Computed values

| crystal | symmetry | system | method | remark | result | measured |
|---|---|---|---|---|---|---|
| In5GaAs2Sb4 | Pm | uniaxially strained by +0.5% along [010] | OFR2 | doubtful | density of states within about 0.4 eV of the Fermi level 0.487 states/eV per atom | - |
| Fe3Sn | P63/mmc | +0.5% biaxial strain in the (10-10) plane | PET-OMat-S (machine-learned potential) | - | energy relative to the unstrained cell 0.461 meV/atom; mean in-plane stress, positive in tension 1.019 GPa | - |
| C10H5ClO3 | P-1 | - | rVV10 | - | calculated smallest direct gap 2.203 eV | - |
| LaB2C | R-3m | - | DFT (PBEsol) | - | bulk modulus 148 GPa | - |
| AgAlS2 | Pna21 | uniaxially strained by +1.5% along [001] | HSE12s | - | calculated band gap 3.42 eV | unstrained AgAlS2 (I-42d): band gap 3.13 eV (single crystal, room-temperature gap) |
| WTa3Te8 | P-6m2 | pressure: 4 GPa | MS0 | - | density of states within about 0.4 eV of the Fermi level 0.573 states/eV per atom | - |
| C8H16N2O8S2 | P-1 | pressure: 2 GPa | rVV10 | - | volume 8.4 Å³/atom | C8H16N2O8S2 (P-1) at ambient pressure: volume 9.32 Å³/atom (295 K, diffraction) |
| Mg2C | Fm-3m | - | M05-2X | - | calculated smallest direct gap 4.668 eV | - |
| Cs2NbVS4 | P-6m2 | - | DFT-LDA | - | lowest optical phonon at the zone centre (negative if imaginary) 50.37 cm⁻¹ | - |
| half-Heusler ErNiSb | F-43m | ε_biax = +1% in the (110) plane | HSE12s | - | calculated band gap 0.00 eV | - |
| Ga2S2Te | R-3m | - | HSE12 | - | calculated band gap 0.00 eV | - |
| PbSi6CGe6 | Cm | ε_biax = -0.5% in the (001) plane | DFT (PBEsol) | - | calculated band gap 0.00 eV | - |